Q: What does AM05 give for a neutral Pd-site vacancy (site 4 of 4) in ZrPd9Sb2 [P4/mmm] (24-site supercell)?
A: The D(E) averaged from about 0.4 eV below to about 0.4 eV above EF is 0.505 states/eV per atom.

Q: What does WC give for Si substituting for P (site 1 of 3) in In2Ga2P3Sb [P3m1] (1 in 12) (remark: doubtful: it includes the strain energy of another functional's geometry)?
A: The substitution energy E_sub is 1.2 eV.

Experimentally, bulk MgSnN2 (alloy, Fm-3m) has a band gap of 2.3 eV.
Task: estimate the r2SCAN meta-GGA result for the (110) surface of MgSnN2 [I-42d] (8.5 Å film).
Answer: calculated direct band gap 1.010 eV

Task: estimate the DFT (PBEsol) result for AgZnPSO3 [P1].
Answer: theoretical density 4.299 g/cm^3, mean nearest-neighbor separation 1.803 Å, lattice parameter a 5.034 Å, b 5.107 Å, c 5.596 Å and average distance from O to the nearest atom 1.540 Å

Q: What does r²SCAN+rVV10 give for a neutral Se vacancy (site 4 of 6) in PdZrMoSe6 [Cm] (27-atom cell, from the pure elements)?
A: The formation energy is 1.1 eV.

Q: What does HSE06 hybrid DFT give for Ba substituting for Ta in TaB2 [P-3m1] (1 in 18)?
A: The D(E) averaged from about 0.4 eV below to about 0.4 eV above EF is 0.257 states/eV per atom.

Q: What does r²SCAN+D3(BJ) give for Hf2TiSnS4Se4 [C2/m]?
A: The formation energy is -1.3 eV atom⁻¹.

Q: What does EV93 give for the (111) surface of Pu3Ga [Pm-3m] (10.3 Å film) (remark: not the ground state)?
A: The D(E) averaged from about 0.2 eV below to about 0.2 eV above EF is 2.796 states/eV per atom, the spin polarization near the Fermi level is 83.37 % and the highest spin moment of any atom is 5.744 μ_B.

Q: What does r²SCAN+D3(BJ) give for a freestanding sheet of Sb2SeTe2 [C2/m] (thickness of 2 layers)?
A: The cleavage energy is 0.3 J/m^2.

Task: estimate the PET-OMat-S (machine-learned potential) result for HfPdNi [I4mm].
Answer: Hill shear modulus 45.68 GPa, VRH Young's modulus 124.7 GPa, elastic tensor component C11 183.4 GPa, elastic tensor component C12 150.8 GPa, elastic tensor component C13 121.2 GPa and elastic tensor component C33 237.7 GPa

Q: What does SevenNet-l3i5 (machine-learned potential) give for SrPbZr2Se6 [Pmn21]?
A: The atomic volume is 27 Å3/atom.

Q: What does PET-OMAD-S (machine-learned potential) give for MgPb3S4 [R-3m] (remark: without LO-TO splitting)?
A: The highest-frequency Γ mode without LO–TO splitting is 278 cm-1.